Simulation summary

We ran B3LYP on downeyite (SeO2) and found that its lattice parameter a is 8.837 Å and its cell parameter along the c axis is 5.165 Å. As measured, it has a = 8.362, c = 5.061 Å (286 K, diffraction).
When B2 TiRu (Pm-3m) is calculated with BLYP, the lattice parameter a is 3.118 Å. Measurements on it find a = 3.06 Å (CsCl type).